Computed values

r²SCAN gives LiNdO2 (space group Pmmn, no. 59) a volume of 12 Å³ per atom. HSE06 gives K2Li2TiS4 (space group I-42m, no. 121) a computed band gap of 3.8 eV. PBEsol+U+V predicts that MnSO3F2 (space group Cc) has a d share of the valence-band top by PBEsol+U+V of 38 %, a mean U by linear response of 6.54 eV and a mean V to the ligands by linear response of 1.48 eV. a Pourbaix diagram (r²SCAN+U, with tabulated energies of ions and oxides) predicts that MnPtO4 (space group I4_1md, no. 109) (pH: 7) has a driving force to decompose in water at pH 7 and 1.23 V of 0.02 eV per atom, a share of its atoms other than O and H that dissolve or leave as gas at pH 7 and 1.23 V of 0.0 % and a volume of the solids with oxygen that it turns into at pH 7 and 1.23 V, over its own of 1.0.